First-principles data

14H-PbI2 (P3m1), sheet, 2 layers | r²SCAN+rVV10 | average nearest-neighbor distance ⟨d$_{NN}$⟩: 3.237 angstrom | vertical height h between the lowest and highest atoms: 10.84 angstrom | mean layer spacing: 7.070 angstrom
tetragonal NpOSe (P4/nmm), (100) surface, 3.8 Å thick film | PBEsol+U | ionisation energy: 5.90 eV
RbSb (P212121) | SCAN0 | calculated largest spacing between adjacent energy levels near the Fermi level: 1.922 eV | calculated gap between the highest occupied and lowest unoccupied levels: 1.922 eV; vs experimental value: band gap = 0.88 eV
ZrRuNiIn (F-43m), (110) surface, 9.0 Å film | BEEF-vdW | workfunction: 4.23 eV
LaRuPdSi2 (I-4m2), Ba substituting for La, 1 in 9 | DFT-LDA (remark: doubtful: it includes the strain energy of another functional's geometry) | substitutional energy: 1.56 eV
V7Ru (I4/mmm) | PET-OMat-S (machine-learned potential) | formation energy per atom: -0.17 eV per atom
monoclinic Ga$_{7}$P$_{2}$As$_{2}$Sb$_{3}$ (Cm), neutral Ga-on-Sb antisite (Ga$_\text{Sb}$) (site 2 of 3), calculated in a cell of 28 atoms | r²SCAN+rVV10 | calculated gap between the highest occupied and lowest unoccupied levels: 0.000 eV
tetragonal Ca$_{2}$Ni$_{4}$InSb$_{3}$ (P$\bar{4}$m2), neutral Sb-on-Ni antisite (Sb$_\text{Ni}$) (site 2 of 3), calculated in a cell of 30 atoms | HSE06 hybrid DFT | density of electronic states g(E) within roughly 0.4 eV on either side of the Fermi level: 0.344 states/eV per atom
delta-platinum dibismuthide, (100) surface, 11.2 Å thick film | HSE06 hybrid DFT | calculated bandgap energy: 0.00 eV; vs experimental value: bulk PtBi2 (Pa-3): band gap = 0 eV (a metal, no gap)
orthorhombic Hf$_{5}$ZrC$_{3}$N$_{3}$ (Amm2), neutral vacancy on the C sublattice (V$_\text{C}$) (next to 6 Hf), calculated in a cell of 24 atoms | r²SCAN+SOC | density of electronic states g(E) within roughly 0.4 eV on either side of the Fermi level: 0.254 states/eV per atom
fcc palladium, Y substitutional (Y$_\text{Pd}$), 1 out of 27 | MS-PBEl | density of electronic states g(E) within roughly 0.4 eV on either side of the Fermi level: 1.463 states/eV per atom
trirutile WV$_{2}$O$_{6}$, (100) surface, 4.6 Å thick film | HSE12s | largest local magnetic moment (spin contribution): 1.573 μ_B
cubic CaAgRhH$_{6}$ (F$\bar{4}$3m), Rh-site Ni (Ni$_\text{Rh}$), 1 out of 4 | HSE06 hybrid DFT | calculated largest spacing between adjacent energy levels near the Fermi level: 2.769 eV | calculated gap between the highest occupied and lowest unoccupied levels: 0.000 eV
monoclinic Zr$_{7}$TaHg$_{8}$ (C2/m), pair in the far arrangement | r2SCAN meta-GGA | closest separation of the Ta atom pair: 5.285 angstrom
hexagonal Ti$_{2}$Co$_{3}$Si (P6$_{3}$/mmc), Ti-site Zr (Zr$_\text{Ti}$), 1 out of 12 | r2SCAN meta-GGA | lattice parameter a: 4.805 angstrom | unit-cell parameter c: 7.316 angstrom | ⟨d⟩ from the doped site to its 16 NNs: 2.822 angstrom | lattice volume change on a per-atom basis: 1.161 %
tetragonal Ca$_{2}$Pd$_{4}$InSb$_{3}$ (P$\bar{4}$m2), neutral Pd-on-Ca antisite (Pd$_\text{Ca}$), calculated in a cell of 30 atoms | BEEF-vdW | density of electronic states g(E) within roughly 0.4 eV on either side of the Fermi level: 0.497 states/eV per atom
trigonal LiTl$_{2}$GaF$_{6}$ (P$\bar{3}$m1), (11$\bar{2}$0) surface, 8.8 Å thick film | r²SCAN+SOC (remark: doubtful: it includes the strain energy of another functional's geometry) | surface energy per unit area: 0.12 J m⁻²
Sb2InS4Cl (P-1) | DFT (PBEsol) (remark: doubtful) | volume: 21.8 A^3/atom; vs experimental value: Sb2InS4Cl (C2/m): volume = 24.32 Å³/atom (293 K, diffraction)
Co2PtNiCu4 (P3m1), (11-20) surface, 6.4 Å film | DFT (PBEsol) | workfunction: 4.75 eV
trigonal Ba$_{2}$Ca$_{7}$ (P$\bar{3}$1m), (0001) surface, 9.7 Å thick film | DFT-LDA | workfunction: 2.85 eV
monoclinic HfVO$_{4}$ (P2/c), (010) surface, 5.1 Å thick film | HSE06 hybrid DFT | electron affinity: 4.34 eV
InGaSb2 (C222), Hg substituting for In, 1 in 8 | OFR2 | density of electronic states g(E) within roughly 0.4 eV on either side of the Fermi level: 0.394 states/eV per atom
monoclinic Mo$_{3}$S$_{4}$Te$_{2}$ (Cm) | rVV10 | volume: 21.0 A^3/atom
orthorhombic silver aluminum ditelluride (AgAlTe$_{2}$) (Pmn2$_{1}$) | v2-sregTM | calculated bandgap energy: 0.26 eV; vs experimental value: AgAlTe2 (chalcopyrite, I-42d): band gap = 2.27 eV (300 K)
cubic MgCo (Fd$\bar{3}$m), Co-site Mn (Mn$_\text{Co}$) (site 1 of 2), 1 out of 12 | r2SCAN meta-GGA (remark: doubtful) | total spin moment m$_{s}$ of the cell: 20.36 μ_B
cubic neptunia (NpO$_{2}$) (Fm$\bar{3}$m), (110) surface, 9.4 Å thick film | HSEsol (remark: doubtful: it includes the strain energy of another functional's geometry) | surface energy per unit area: 1.47 J m⁻²
ZrTiSn2Se8 (P3m1), Pb substituting for Sn (site 2 of 2), 1 in 6 | r²SCAN+rVV10 | calculated largest spacing between adjacent energy levels near the Fermi level: 0.229 eV | calculated gap between the highest occupied and lowest unoccupied levels: 0.229 eV
tetragonal SrPd$_{2}$Au$_{4}$ (I4/mmm), neutral vacancy on the Pd sublattice (V$_\text{Pd}$), 28-atom supercell, elemental reference states | PET-OMAD-S (machine-learned potential) | defect formation enthalpy ΔH$_{f}$: 1.43 eV
Sr$_{4}$Mg$_{3}$Ag, (110) film, thickness: approx. 11 Å, indexing: ordered cell | AM05 | density of electronic states g(E) within roughly 0.2 eV on either side of the Fermi level: 0.844 states/eV per atom
TaGaOCl4 (C2) | HSE06 hybrid DFT (remark: doubtful: it includes the strain energy of another functional's geometry) | formation energy per atom: -1.56 eV per atom
monoclinic Ti$_{3}$Se$_{4}$ (C2/m), (110) surface, 6.7 Å thick film | DFT (PBEsol) | surface energy per unit area: 0.89 J m⁻²
K2NaScF6, (100) film, about 12 Å thick, with Br for the outermost F | HSE06 hybrid DFT | calculated smallest direct gap: 5.202 eV